Computed values

formula; space group; case; theory; remark; cell volume per atom [Å3/atom]; experiment
Pt1 S4 V1; P2/m; 6 GPa; GGA-PBEsol; -; 15.9; -
Ni6 Pd1 Pt1 Si8; Pm; -; MACE-MPA-0 (machine-learned potential); -; 12.8; -
C1 Ge1; Pnnm; -; SevenNet-l3i5 (machine-learned potential); -; 12.9; -
Co1 Ru1 Si4; P4/mmm; 16 GPa; r²SCAN; -; 12.7; -
karrooite (MgTi2O5); Cmcm; +0.5% biaxial strain in the (001) plane; GGA-PBE; -; 11.7; unstrained MgTi2O5 (Cmcm): volume = 11.37 Å³/atom (diffraction)
rutile TiO2; P42/mnm; -0.75% biaxial strain in the (100) plane; PET-OMat-S (machine-learned potential); -; 10.6; unstrained TiO2 (P42/mnm): volume = 10.41 Å³/atom (diffraction)
Mg5S2Se3; I-4m2; -; optB86b-vdW; -; 24.9; -
ordered In0.5Al0.5N; P3m1; uniaxial strain ε = +0.75% along [1-100]; GGA-PBEsol; -; 12.9; -
ordered NiGe0.25Si0.75; Pm; (001) biaxial strain, ε = -1%; GGA-PBEsol; -; 12.0; -
Hf3 O9 Pb2 Sn1; P-3m1; -; MACE-MPA-0 (machine-learned potential); -; 14.4; -
Hg7ZnSe3Te5; R3m; -; r²SCAN; -; 32.4; -
ordered Cd0.25Hg0.75S0.75Te0.25; P3m1; -; r²SCAN; -; 28.2; -
hexagonal WC; -; -; r²SCAN; -; 10.4; volume = 10.38 Å³/atom (diffraction)
Al2 La1 O6 Sc1; P3m1; -; MACE-MPA-0 (machine-learned potential); -; 11.3; -
Cs2 F2 H2 Mg1; I4/mmm; uniaxial strain ε = -1.5% along [001]; LDA; -; 17.5; -
Al1 Ga2 N3; P3m1; P3m1 chemical order, 33% hetero-pairs; PET-OMAD-S (machine-learned potential); -; 11.1; -
Co1 Mn1 O6 Sr2; P4/mmm; (100) biaxial strain, ε = -0.8%; LDA; -; 10.3; -
Mn3 Pd1 Sb12; P-1; -; GGA-PBE; -; 25.9; -
ordered Na0.5Li0.5NbO3; R3; -; MACE-MPA-0+D3(BJ) (machine-learned potential); -; 11.6; -
ordered In0.5Al0.5; R-3m; -; PET-OMat-S (machine-learned potential); doubtful: it relaxed to a cell whose proportions differ from the given one's by over 8%; 22.1; -
ordered AlP0.5As0.5; R3m; (0001) biaxial strain, ε = +3%; GGA-PBEsol; -; 22.6; -
ordered In0.5Ga0.5N; Cm; uniaxial strain ε = +1.5% along [010]; GGA-PBE; -; 13.9; -
Fe1 Mn3 Ni1 Pd3; Imm2; -; GGA-PBEsol; not the ground state; 13.5; -
MnCrC2O6; R-3; -; PET-OMat-S (machine-learned potential); -; 10.6; -